Computed values

PET-OMat-S (machine-learned potential) gives PbGe2Si7 (space group R3m) a bulk modulus of 68 GPa.
rev-vdW-DF2+U predicts that AlVO4 (space group P2/c) (remark: doubtful) has a hole mass (harmonic mean over directions) of 1.062 m_e.
DFT-PBEsol gives AgAuI2 (space group C2/m, #12) an elastic Debye temperature of 101.6 K.
r²SCAN+rVV10 gives TiMnTe4 (space group P-3m1, #164) (pressure: 2 GPa) (remark: without LO-TO splitting) a highest zone-center phonon of 284 cm-1.
DFT-HSE06 gives Ag4ICl3 (space group Pm-3m) (remark: doubtful: it includes the strain energy of another functional's geometry) an energy of mixing from AgCl and AgI in the Fm-3m structure of 14.64 meV/atom.
DFT-r2SCAN gives KTaO3 (potassium tantalum oxide) (space group Pm-3m, #221) (uniaxial strain ε = +1.5% along [110]) a computed smallest direct gap of 3.139 eV. As measured, unstrained KTaO3 (Pm-3m) has a smallest direct gap of 4.35 eV (single crystal, spectroscopic ellipsometry).
HSE06@PBE predicts that MgHgSe2 (space group C2/m, #12) has a computed smallest direct gap of 2.060 eV.
PBEsol+D3 predicts that elpasolite K2NaInF6 has a highest zone-centre vibration of the computed cell of 523.2 cm⁻¹.